Computed values

DFT-PBEsol gives HgRb2O2 (I4/mmm) a c33 of 79.89 GPa, a c44 of 8.76 GPa, a Poisson's ratio (Voigt–Reuss–Hill average) of 0.308, a vL (polycrystal) of 2.837 km s⁻¹, a transverse sound velocity vt of the polycrystalline aggregate of 1.493 km s⁻¹ and a ΘD (elastic) of 172.2 K.
DFT (LDA) gives defect chalcopyrite Al2ZnSe4 a c33 of 71.38 GPa, a c44 of 39.39 GPa, a Poisson's ratio (Voigt–Reuss–Hill average) of 0.254, a vL (polycrystal) of 4.318 km s⁻¹, a transverse sound velocity vt of the polycrystalline aggregate of 2.480 km s⁻¹ and a ΘD (elastic) of 289.4 K.
DFT (r2SCAN) predicts that MoNbTiC2 (R3m) has a c33 of 449.1 GPa, a c44 of 105.3 GPa, an orientationally averaged unscreened plasma frequency of 4.191 eV, an in-plane Drude plasma frequency of 4.189 eV, a Drude ħω_p (c-axis component) of 4.194 eV and a directionally averaged resistivity–mean free path product of 15.01 10⁻¹⁶ Ω m².
DFT-PBEsol gives ordered Ge0.5Si0.5C (P-4m2) a c33 of 351.1 GPa, a c44 of 213.2 GPa, a Poisson's ratio (Voigt–Reuss–Hill average) of 0.178, an empirically estimated Vickers hardness of 25.26 GPa, a vL (polycrystal) of 9.561 km s⁻¹ and a transverse sound velocity vt of the polycrystalline aggregate of 5.984 km s⁻¹.
DFT-PBEsol predicts that zircon-type YAsO4 has a c33 of 318.4 GPa, a c44 of 62.08 GPa, a Poisson's ratio (Voigt–Reuss–Hill average) of 0.318, a vL (polycrystal) of 6.637 km s⁻¹, a transverse sound velocity vt of the polycrystalline aggregate of 3.429 km s⁻¹ and a ΘD (elastic) of 485.0 K.
DFT-PBEsol gives GaBP2 (P-4m2) a c33 of 228.1 GPa, a c44 of 100.8 GPa, a Poisson's ratio (Voigt–Reuss–Hill average) of 0.210, an empirically estimated Vickers hardness of 12.68 GPa, a vL (polycrystal) of 7.736 km s⁻¹ and a transverse sound velocity vt of the polycrystalline aggregate of 4.686 km s⁻¹.
WC predicts that wurtzite MgS has a c33 of 67.41 GPa, a c44 of 17.79 GPa, a Poisson's ratio (Voigt–Reuss–Hill average) of 0.366, a vL (polycrystal) of 6.168 km s⁻¹, a transverse sound velocity vt of the polycrystalline aggregate of 2.837 km s⁻¹ and a ΘD (elastic) of 334.3 K.
DFT-PBEsol predicts that hexagonal TiB2 has a c33 of 472.6 GPa, a c44 of 275.1 GPa, a Poisson's ratio (Voigt–Reuss–Hill average) of 0.121, a vL (polycrystal) of 11.66 km s⁻¹, a transverse sound velocity vt of the polycrystalline aggregate of 7.657 km s⁻¹ and a ΘD (elastic) of 1229 K. In experiments on it, the C33 is 439.3 GPa (single crystal), the C44 is 260 GPa (single crystal, dynamic resonance), the Poisson's ratio is 0.11 (298 K), the longitudinal speed of sound is 10.9 km/s (ceramic, density 4.48 g/cm3), the transverse speed of sound is 7.53 km/s (polycrystal, 293 K, evaluation of measured elastic moduli) and the Debye temperature is 820 K (calorimetric, low temperature, acoustic modes only convention, low-temperature heat capacity).
DFT-PBEsol predicts that tetragonal FeZr2 has a c33 of 206.6 GPa, a c44 of 24.72 GPa, a Poisson's ratio (Voigt–Reuss–Hill average) of 0.389, a vL (polycrystal) of 4.891 km s⁻¹, a transverse sound velocity vt of the polycrystalline aggregate of 2.083 km s⁻¹ and a ΘD (elastic) of 267.7 K. When it is measured, the Debye temperature is 261 K (polycrystal, calorimetric, relaxation calorimetry).
DFT-PBEsol predicts that ZrHf2C3 (I4/mmm) has a c33 of 533.2 GPa, a c44 of 167.2 GPa, a Poisson's ratio (Voigt–Reuss–Hill average) of 0.203, a vL (polycrystal) of 6.758 km s⁻¹, a transverse sound velocity vt of the polycrystalline aggregate of 4.126 km s⁻¹ and a ΘD (elastic) of 586.3 K.
DFT-PBEsol predicts that RhAl3 (P-6m2) has a c33 of 237.9 GPa, a c44 of 15.31 GPa, a Poisson's ratio (Voigt–Reuss–Hill average) of 0.364, a vL (polycrystal) of 5.558 km s⁻¹, a transverse sound velocity vt of the polycrystalline aggregate of 2.569 km s⁻¹ and a ΘD (elastic) of 348.3 K.
DFT-PBEsol gives α-Ga2O3 (at 12 GPa) a c33 of 388.8 GPa, a c44 of 97.85 GPa, a Poisson's ratio (Voigt–Reuss–Hill average) of 0.324, a vL (polycrystal) of 7.856 km s⁻¹, a transverse sound velocity vt of the polycrystalline aggregate of 4.007 km s⁻¹ and a ΘD (elastic) of 636.4 K. In the lab, Ga2O3 (C2/m) at ambient pressure shows a Debye temperature of 562 K (single crystal, from elastic constants measured by resonant ultrasound spectroscopy). In the lab, Ga2O3 (β, C2/m) at ambient pressure shows a Poisson's ratio of 0.295 (single crystal).